According to GFN1-xTB (tight binding), hexagonal-diamond germanium (+1% uniaxial strain along [11-20]) has a lowest optical phonon at the zone centre (negative if imaginary) of 49.11 cm⁻¹.
According to GGA-PBE, fcc nickel has a density of 8.969 g/cm³, a mean distance to the nearest neighbour of 2.486 Å, a lattice constant a of 3.516 Å and a mean distance from the Ni site to its 12 nearest neighbours of 2.486 Å. In the lab, Ni (Fm-3m) shows a density of 8.902 g/cm³ (at STP) and a = 3.524 Å (fcc).
At the GLLB-SC level, Al4GaInP6 (C222, orthorhombic) (-1.5% uniaxial strain along [010]) shows a computed band gap of 2.7 eV.
At the GGA-PBEsol level, B3 beryllium selenide shows a lattice constant a of 5.135 Å, a density of 4.317 g/cm³ and a mean distance to the nearest neighbour of 2.223 Å. In the lab, it shows a = 5.139 Å (sphalerite, 298 K) and a density of 4.315 g/cm³ (sphalerite).
According to CHGNet 0.3.0 (machine-learned potential), CaCdCo4O8 (F-43m) has a shear modulus (Hill average) of 21.42 GPa, a Young's modulus (Hill average) of 59.38 GPa, an elastic constant C11 of 99.88 GPa, an elastic constant C12 of 80.64 GPa, an elastic constant C44 of 36.30 GPa and a Poisson's ratio (Hill average) of 0.386.
According to revPBE, Ni3Au (Pm-3m) has a density of states within about 0.2 eV of the Fermi level of 1.700 states/eV per atom, a spin polarisation near the Fermi level of -79.61 % and a largest spin moment on one atom of 0.513 μB.
At the B3LYP level, C40 tungsten disilicide shows a computed band gap of 0.9 eV. Experiment gives WSi2 (hexagonal, P6222) a band gap of 0.4 eV (film, resistivity vs temperature).
According to LDA, Ni3Mn (P-6m2, hexagonal) has a volume of 10 Å³ per atom. When Ni3Mn (Pm-3m) is measured, the volume is 11.60 Å³/atom (diffraction).
According to r²SCAN, CrBiS2Br2 (Pmm2, orthorhombic) (+3.6% uniaxial strain along [010]) has a net moment of 0.5 μB per atom.
At the PBE+D3(BJ) level, InSbSTe2 (R3m, rhombohedral) shows a volume of 28 Å³ per atom.
According to PET-OMat-S (machine-learned potential), Sc2YN3 (P-3m1) (-1% biaxial strain in the (0001) plane) has a volume of 12 Å³ per atom.
According to WC, GaSr2SbO6 (Fm-3m, cubic) has a mean electron mass of 0.20 electron masses.
According to GGA-PBEsol, AlGa2BN4 (Pm, monoclinic) (remark: without LO-TO splitting) has a top optical phonon of 896 cm⁻¹.
At the GGA-PBE level, Al2Sc3YN6 (Cm, monoclinic) (-1.5% uniaxial strain along [001], other dimensions held) shows a mean electron mass of 0.29 electron masses.
According to GGA-PBEsol, PbEuSeTe (R3m, rhombohedral) (+1.5% biaxial strain in the (0001) plane, other dimensions held) has a net moment of 1.7 μB per atom.
According to HSE06@PBE, HfCdMgGeO6 (R3, rhombohedral) has a computed band gap of 4.7 eV.